Computed values

We ran MACE-MPA-0 (machine-learned potential) on Cs4SnPb3Br12 (space group Im-3m) and found that its ΔH_f is -1.44 eV atom⁻¹.

We ran PBEsol on Hf3Ti5N8 (space group P2/m) (+2% biaxial strain in the (001) plane) and found that its calculated E_g is 0.00 eV.

When tungsten (ε_biax = +2% in the (001) plane, all other strains zero) is calculated with PBE, the mean density of states in a window of roughly ±0.2 eV centred on E_F is 0.447 states/eV per atom, the avg. Fermi velocity v_F is 7.718 10⁵ m/s and the mean in-plane stress σ_∥ (positive = tensile) is 12.89 GPa.

When monoclinic NiFe2Li3O6 (space group C2/m) is calculated with PBE+U, the calculated band gap on the k-point mesh, which may exceed the true gap (0 if below 0.1 eV) is 0.00 eV.

We ran PBEsol on rhombohedral ordered Ga0.5Al0.5Sb (space group R3m) and found that its calculated density is 4.878 g/cm³ and its average nearest-neighbour interatomic distance is 2.654 Å.

We ran MACE-MPA-0 (machine-learned potential) on δ-tungsten mononitride (space group P-6m2) (uniaxially strained by -1.5% along [11-20]) and found that its elastic strain energy is 4.021 meV atom⁻¹ and its uniaxial stress (tension positive) is -8.935 GPa.

We ran GFN1-xTB (tight binding) on orthorhombic B5P2As2Sb (space group Imm2) and found that its compression modulus is 152 GPa.

We ran EAM (force field) on trigonal Ni3PtFe8 (space group P-3m1) and found that its compression modulus is 140 GPa.

We ran PBE+U on orthorhombic Mn2SeO4 (space group Fddd) and found that its largest atomic spin magnetic moment is 4.610 μB.

When tetragonal trisodium vanadate (space group I-42m) is calculated with PBEsol (remark: doubtful), the harmonic mean of the directional hole effective masses is 6.754 m0.

We ran SCAN on TiV3O8 (space group P2/m) (remark: doubtful: it includes the strain energy of another functional's geometry) and found that its ΔH_f is -2.83 eV atom⁻¹.

When trigonal Ga3SbAs2 (space group P3m1) is calculated with PBEsol, the volume is 24.6 Å^3/atom.

When tetragonal Ni2Pt3Fe5 (space group P4/mmm) is calculated with SevenNet-0 (machine-learned potential), the elastic stiffness constant C44 is 75.80 GPa, the Poisson's ratio (Voigt–Reuss–Hill average) is 0.356, the aggregate compressional wave velocity V_P is 4.660 km/s, the polycrystalline transverse sound velocity is 2.200 km/s and the elastic Debye temperature θ_D is 314.6 K.

When rhombohedral ordered Hg0.5Zn0.5Se0.5Te0.5 (space group R3m) (uniaxially strained by -2% along [0001]) is calculated with PW91, the volume is 29.1 Å^3/atom.

We ran PBEsol on 2H-silicon carbide (space group P6_3mc) (wurtzite-type initial configuration) and found that its ΔH_f is -0.27 eV atom⁻¹. Experimentally, SiC (β, cubic, F-43m) has a formation enthalpy of -65.3 kJ/mol, or -0.338 eV/atom (298 K).

We ran PBE+D3(BJ) on hexagonal GaInZn2O5 (space group P6_3/mmc) (under biaxial strain of +3% in the (0001) plane) and found that its calculated E_g (direct) is 1.296 eV. In experiments on unstrained GaInZn2O5 (P63/mmc), the band gap is 3.16 eV (powder, diffuse reflectance).

We ran PET-OMat-S (machine-learned potential) on monoclinic ordered Ge0.2Si0.8C (space group Cm) and found that its volume is 11.1 Å^3/atom.

We ran HSE06@PBE on monoclinic NbTaO5 (space group P2_1/m) (under biaxial strain of +0.8% in the (001) plane) and found that its calculated E_g is 4.14 eV.

We ran PBE on tetragonal ordered ZrGe0.5Si0.5O4 (space group I-4) (ε_biax = -3% in the (001) plane, all other strains zero) and found that its elastic strain energy is 35.28 meV atom⁻¹ and its mean in-plane stress σ_∥ (positive = tensile) is -19.27 GPa.

We ran PBEsol on cristobalite-type BAsO4 (space group I-4) and found that its a is 4.523 Å, its length of lattice vector c is 6.809 Å, its calculated density is 3.569 g/cm³ and its average nearest-neighbour interatomic distance is 1.513 Å. In experiments on BAsO4 (I-4), a = 4.458, c = 6.796 Å and the density is 3.64 g/cm³.

We ran rev-vdW-DF2 on tetragonal LaCa2CP (space group P4mm) (ε_biax = +1.5% in the (001) plane, all other strains zero) and found that its mean density of states in a window of roughly ±0.2 eV centred on E_F is 0.088 states/eV per atom.

When W2Mo2SeTe7 (space group P3m1) is calculated with r2SCAN (remark: doubtful: it includes the strain energy of another functional's geometry), the ΔH_f is -0.23 eV atom⁻¹.

We ran GFN1-xTB (tight binding) on cubic nickel disilicide (space group Fm-3m) (+3.6% uniaxial deformation along [001], cell otherwise fixed) (remark: without LO-TO splitting) and found that its highest Γ-point phonon frequency is 168 1/cm.

When a nanosheet of ordered Sn0.5Ge0.5S2 (uniaxially strained in-plane by +2%, normal to a shortest lattice vector) is calculated with MS2, the calculated E_g is 1.19 eV.

We ran LDA (VWN) on trigonal diindium tritelluride (space group P3m1) (remark: doubtful: it includes the strain energy of another functional's geometry) and found that its relative energy E_rel (reference: Imm2 structure) is 206.1 meV atom⁻¹.

When hexagonal yttrium disilicide (space group P6/mmm) (under biaxial strain of +3% in the (0001) plane) is calculated with PBE, the volume is 20.0 Å^3/atom. Experiment gives unstrained YSi2 (P6/mmm) a volume of 17.71 Å³/atom (diffraction).

When ReSTe (space group F-43m) is calculated with HSE06, the calculated E_g is 0.58 eV.

We ran SevenNet-l3i5 (machine-learned potential) on monoclinic ordered In0.5GaAl0.5O3 (space group Cm) (under biaxial strain of -1.5% in the (010) plane) and found that its elastic strain energy is 4.868 meV atom⁻¹ and its mean in-plane stress σ_∥ (positive = tensile) is -4.542 GPa.

When monoclinic Ag3Na3Tl2Se4 (space group Cm) is calculated with PBE (remark: doubtful), the harmonic mean of the directional hole effective masses is 0.967 m0.

When orthorhombic MoGeSi (space group Cmmm) is calculated with PBE, the volume is 14.5 Å^3/atom.

When GaBN2 (space group Pmm2) (at 1.5 GPa) is calculated with r2SCAN, the calculated E_g (direct) is 2.752 eV.

When monoclinic Pd3PtGe2V2 (space group Pm) is calculated with vdW-DF (remark: doubtful: it includes the strain energy of another functional's geometry), the ΔH_f is -0.14 eV atom⁻¹.